crystal  space group  case  method  result  measured
MoOBr₄  I4  -  RS-DDH  computed widest gap near the Fermi level 1.253 eV; computed gap between filled and empty levels 1.253 eV  -
Ta₂PdAl₃  P6₃/mmc  (101̄0) surface, 8.9-Å-thick slab  HSE  computed band gap 0.00 eV  -
double perovskite La₂CoPtO₆  -  In-on-Co substitution (InCo), 1 in every 4 substituted  HSE  net spin moment of the cell 8 μB; largest spin moment on one atom 2.664 μB  -
LaS₂  Immm  -  N12  energy of formation -1.77 eV per atom  LaS2 (phase not stated): formation enthalpy -656 kJ/mol (298 K)
MgMoO₄  Cmcm  neutral Mo-site vacancy (VMo), 36-atom cell, chemical potentials of the pure elements  GGA-PBEsol  defect formation energy 11.74 eV  -
Al2PSb  I-42d  -  HSE  computed smallest direct gap 1.803 eV  -
HfNbSn  I4/mmm  (100) surface, 6.0 Å film  rMS-RPBEl  density of states within about 0.2 eV of the Fermi level 1.231 states/eV per atom  -
ordered MoS₀.₅Se₁.₅  Pmc2₁  isolated sheet, 2-layer-thick film  HSE06+D3  computed band gap 1.73 eV  -
B5N4P  I-4  (100) surface, 12.1 Å film  HSEsol  computed band gap 1.55 eV  -
NbCr2Se6  C2/m  neutral B interstitial, 27-atom cell  rVV10  density of states within about 0.4 eV of the Fermi level 0.438 states/eV per atom; spin polarisation near the Fermi level 44.02 %; net spin moment of the cell 15.99 μB; largest spin moment on one atom 2.763 μB  -
HfTa₂NbC₄  R3m  (112̄0) surface, 6.3-Å-thick slab  HSE  computed band gap 0.00 eV  -
SnS  I4/m  (100) surface, 11.1 Å film  WC  ionization potential 5.07 eV  SnS (Pnma): ionisation energy 4.71 eV (single crystal, (100) face, XPS valence band edge and secondary electron cutoff)
Mg₂HgZnS₄  P3m1  (112̄0) surface, 6.0-Å-thick slab  HSEsol  electron affinity 3.45 eV  -
Sr₄Zn₃HgO₈  R3̄m  -  r²SCAN  computed band gap 2.76 eV  -
TaRu3Al2  P4/mmm  (110) surface, 6.5 Å film  PET-MAD-S 1.6 (machine-learned potential)  surface energy 2.74 J/m²  -
Zr₅C₂N₃  I4/mmm  neutral N-site vacancy (VN) (site 2 of 2), supercell size: 50 atoms  DFT-LDA  density of states within about 0.4 eV of the Fermi level 0.288 states/eV per atom  -